minium (trilead tetraoxide)
functional: r2SCAN, corrected for spin-orbit coupling
formation enthalpy: -1.06 eV/atom
measured: formation enthalpy -718.6 kJ/mol (298 K, Kubaschewski thermochemical tables)

filled skutterudite PrFe4P12
functional: MS2
formation enthalpy: -0.58 eV/atom